{"formula": "BaCa2Sb2", "sg": "P-3m1", "case": "on the lattice of BaCa2Bi2", "xc": "DFT (LDA)", "bulk modulus B [GPa]": 29}
{"formula": "As2 Ga5 P3", "sg": "R3m, rhombohedral", "xc": "GFN1-xTB (tight binding)", "bulk modulus B [GPa]": 64}
{"formula": "Ca1 I6 La1 Na1", "sg": "P312, trigonal", "xc": "PET-MAD-S 1.6 (machine-learned potential)", "bulk modulus B [GPa]": 19}
{"formula": "O4 Ta1 Ti1", "sg": "Pmmm, orthorhombic", "xc": "PET-OMat-S (machine-learned potential)", "bulk modulus B [GPa]": 218}
{"formula": "Al3 As2 P1", "sg": "P3m1, trigonal", "xc": "GFN1-xTB (tight binding)", "bulk modulus B [GPa]": 68}
{"formula": "Hf3 Pt1 Si4", "sg": "Pm, monoclinic", "xc": "MACE-MPA-0 (machine-learned potential)", "bulk modulus B [GPa]": 121}
{"formula": "anti-CdI2-type disilver monofluoride", "xc": "DFT-PBEsol", "bulk modulus B [GPa]": 114}
{"formula": "Bi2 Fe1 O6 Ru1", "sg": "R3, rhombohedral", "xc": "PET-OMat-S (machine-learned potential)", "bulk modulus B [GPa]": 104}
{"formula": "L12 PdNi3", "xc": "MACE-MPA-0 (machine-learned potential)", "bulk modulus B [GPa]": 193}
{"formula": "Mg3SeTe2", "sg": "P-3m1", "xc": "PET-OMat-S (machine-learned potential)", "bulk modulus B [GPa]": 50}
{"formula": "LiNiP", "sg": "Pnma", "xc": "PET-OMat-S (machine-learned potential)", "bulk modulus B [GPa]": 104}
{"formula": "Al5 In1 P6", "sg": "P3m1, trigonal", "xc": "DFT-PBEsol", "bulk modulus B [GPa]": 83}
{"formula": "Ag2 Pd1 Sn1", "sg": "F-43m, cubic", "xc": "MACE-MPA-0 (machine-learned potential)", "bulk modulus B [GPa]": 88}
{"formula": "caesium lead bromide (CsPbBr3)", "sg": "Pm-3m, cubic", "case": "in the CsPbI3 lattice", "lab value": "CsPbBr3 (orthorhombic perovskite, Pnma): bulk modulus 17.5 GPa (300 K, high-pressure synchrotron powder XRD)", "xc": "MACE-MPA-0 (machine-learned potential)", "bulk modulus B [GPa]": 6}
{"formula": "Ba1 O7 Si2 Zr1", "sg": "Imma, orthorhombic", "xc": "SevenNet-l3i5+D3(BJ) (machine-learned potential)", "bulk modulus B [GPa]": 219}
{"formula": "Ge2 Ni5 Si3", "sg": "P4/mmm, tetragonal", "xc": "SevenNet-0 (machine-learned potential)", "remark": "doubtful: it relaxed to a cell whose proportions differ from the given one's by over 8%", "bulk modulus B [GPa]": 151}
{"formula": "Nb1 S4 Sb1", "sg": "P-6m2, hexagonal", "xc": "DFT (LDA)", "bulk modulus B [GPa]": 61}
{"formula": "Mo1 Se1 Te1", "sg": "P63mc, hexagonal", "xc": "MACE-MPA-0+D3(BJ) (machine-learned potential)", "bulk modulus B [GPa]": 49}
{"formula": "Cd1 Pb2 Se1 Te2", "sg": "P3m1, trigonal", "case": "at 3 GPa", "xc": "r2SCAN+D3(BJ)", "bulk modulus B [GPa]": 66}
{"formula": "Co2ZrGa Heusler alloy", "xc": "DFT-r2SCAN", "bulk modulus B [GPa]": 172}
{"formula": "β-nickel monoaluminide", "lab value": "bulk modulus 158 GPa", "xc": "optB88-vdW", "bulk modulus B [GPa]": 156}
{"formula": "O5 Sc2 Sn1", "sg": "Pnma, orthorhombic", "xc": "SevenNet-l3i5 (machine-learned potential)", "bulk modulus B [GPa]": 83}
{"formula": "CoAl5", "sg": "P4/mmm", "xc": "DFT-PBE", "bulk modulus B [GPa]": 98}
{"formula": "MnFeNi", "sg": "P3m1", "xc": "MEAM (force field)", "bulk modulus B [GPa]": 164}
{"formula": "Ge1 Pt1 Zr1", "sg": "F-43m, cubic", "xc": "PET-OMat-S+D3(BJ) (machine-learned potential)", "bulk modulus B [GPa]": 166}
{"formula": "bismuth antimonate (BiSbO4)", "sg": "Cmmm, orthorhombic", "xc": "PET-OMat-S (machine-learned potential)", "bulk modulus B [GPa]": 139}
{"formula": "Cu6 Pt1 Rh1", "sg": "P-6m2, hexagonal", "xc": "MACE-MPA-0 (machine-learned potential)", "bulk modulus B [GPa]": 153}
{"formula": "argutite (germanium(IV) oxide)", "lab value": "bulk modulus 257.6 GPa (rutile structure, 298 K, adiabatic)", "xc": "DFT-PBEsol", "remark": "doubtful", "bulk modulus B [GPa]": 242}
{"formula": "titanium orthosilicate (TiSiO4)", "sg": "I-4, tetragonal", "xc": "rigid-ion Morse (force field)", "bulk modulus B [GPa]": 109}
{"formula": "C2 Hf1 Si1", "sg": "P63mc, hexagonal", "xc": "PET-MAD-S 1.6 (machine-learned potential)", "bulk modulus B [GPa]": 161}
{"formula": "Ga1 In1 Se2", "sg": "R3m, rhombohedral", "xc": "SevenNet-0+D3(BJ) (machine-learned potential)", "bulk modulus B [GPa]": 31}
{"formula": "Mg1 S2 Sr1", "sg": "P4/mmm, tetragonal", "xc": "MACE-MPA-0 (machine-learned potential)", "bulk modulus B [GPa]": 56}